## CNZr<sub>4</sub> [No. 65], (010) facet, film 11.5 angstroms in thickness
DFT-PBEsol results
calculated band gap: 0.00 eV

## Ta2O5 [Pmmn], (010) surface, 6.5 Å film
DFT-PBEsol results
specific surface energy: 0.78 J m⁻²

## ordered Mg<sub>0.5</sub>Zn<sub>0.5</sub>O [No. 31], neutral Zn monovacancy, 32-atom supercell under +0.8% (001) biaxial strain ({0001} of the parent hexagonal lattice)
DFT-PBE results
mean outward relaxation of the nearest neighbours around the defect: 0.239 angstrom
maximum host-atom displacement: 0.248 angstrom

## stishovite (silica), P substitutional on O, substituted fraction x = 1/16
WC results
total magnetic moment per cell: 1 μB
highest spin magnetic moment among all atomic sites: 0.712 μB

## scandium oxide (Sc<sub>2</sub>O<sub>3</sub>) [No. 167], (0001) facet, film 7.1 angstroms in thickness
revPBE results
electron affinity (EA): 3.31 eV

## As2SSe2, P substituting for S (1-fold site) in a sheet, 16.7% P
DFT-PBEsol results
distance between the outermost atomic planes: 5.885 angstrom
average distance from the dopant site to its nearest neighbor: 2.347 angstrom
relative variation of the area per atom: -2.589 %

## anatase (titanium dioxide), (110) facet, film 12.0 angstroms in thickness
DFT-PBE results
ionisation energy: 6.74 eV
experiment: TiO2 (anatase, I41/amd): ionisation energy = 7.3 eV (valence band maximum relative to vacuum)

## CdPbTe<sub>2</sub> [No. 166], (11-20) facet, film 8.8 angstroms in thickness
DFT-PBE results
electron affinity (EA): 4.04 eV

## Y2Sc2AlN5 [R3m], O substituting for N (next to 6 Y), 1 in 15
DFT-r2SCAN results
remark: doubtful: it includes the strain energy of another functional's geometry
substitutional energy: -3.11 eV

## In<sub>2</sub>Ni<sub>3</sub>Sb<sub>2</sub> [No. 8], (010) facet, film 10.2 angstroms in thickness
DFT-r2SCAN results
electron work function: 4.53 eV

## MoCoNi3Si7 [R3m], Ge substituting for Si (site 5 of 7), 1 in 21
DFT-r2SCAN results
length of lattice vector a: 3.785 angstrom
lattice parameter c: 38.66 angstrom
mean distance between the dopant and its 4 nearest neighbours: 2.383 angstrom
relative variation of the volume per atom: 0.759 %

## ordered Mg<sub>0.25</sub>Hg<sub>0.25</sub>Zn<sub>0.5</sub>O [No. 156], (11-20) facet, film 5.0 angstroms in thickness
WC results
ionisation energy: 5.18 eV

## 2H-MoSSe [P63mc], under +1.5% of biaxial strain in the (0001) plane
GFN1-xTB (tight binding) results
calculated largest eigenvalue gap in the neighborhood of the Fermi level: 1.235 eV
calculated gap between the highest occupied and lowest unoccupied levels: 1.235 eV
experiment: MoSSe (P3m1): optical gap = 1.68 eV (film, 1 layer, photoluminescence)

## TaMoS2Se2 [P-6m2], Cl substituting for S, 1 in 8
DFT (LDA) results
remark: doubtful: it includes the strain energy of another functional's geometry
substitutional energy: -0.75 eV

## ordered Ta<sub>0.5</sub>Nb<sub>0.5</sub>Ru [No. 123]
DFT-PBEsol results
density of states within about 0.4 eV of the Fermi energy: 0.836 states/eV per atom

## ordered SnSe<sub>0.75</sub>S<sub>1.25</sub> [No. 8], nanosheet, 2-layer stack
DFT-HSE06 results
remark: doubtful
electron affinity (EA): 5.18 eV

## WMoGe2Si2 [Amm2], neutral W-on-Mo antisite, 36-atom cell
DFT-PBE results
density of states within about 0.4 eV of the Fermi energy: 0.203 states/eV per atom

## Cs2Ag4Cl4IBr [Pm]
DFT-PBEsol results
G<sub>H</sub>: 4.05 GPa
Young's modulus (Voigt–Reuss–Hill average): 10.65 GPa
highest zone-center phonon frequency of the computed cell: 220.8 cm-1
CsAg<sub>2</sub>Cl<sub>2</sub>I–CsAg<sub>2</sub>Cl<sub>2</sub>Br mixing energy (P21/m endmembers as reference): 0.888 meV atom⁻¹
Voigt-Reuss-Hill Poisson ratio ν<sub>VRH</sub>: 0.316
isotropic aggregate V<sub>P</sub>: 1.795 km/s

## FNSrZn [No. 129], (100) facet, film 5.5 angstroms in thickness
DFT-r2SCAN results
remark: doubtful: it includes the strain energy of another functional's geometry
specific surface energy: 0.89 J m⁻²

## BaPd2SbBi [Pmm2], neutral Bi interstitial, 30-atom cell, from the pure elements
DFT-PBEsol results
remark: doubtful: it includes the strain energy of another functional's geometry
E<sub>f</sub>: 1.45 eV

## akimotoite (MgSiO3) [R-3], (10-11) surface, 15.6 Å film
DFT-PBE results
remark: doubtful: it includes the strain energy of another functional's geometry
specific surface energy: 1.58 J m⁻²

## Si<sub>2</sub>TaTi [No. 71], (100) facet, film 8.9 angstroms in thickness
PET-OMat-S (machine-learned potential) results
specific surface energy: 1.84 J m⁻²

## CdZnAl4O8 [Cm], neutral Al vacancy (site 2 of 4), 28-atom cell
DFT (LDA) results
total magnetic moment per cell: 3 μB
highest spin magnetic moment among all atomic sites: 0.407 μB

## Fe<sub>3</sub>Ni<sub>2</sub> [No. 12]
EAM (force field) results
bulk elastic modulus: 140 GPa
experiment: Fe0.60Ni0.40 (alloy, Fm-3m): bulk modulus = 129 GPa (paramagnetic-state modulus)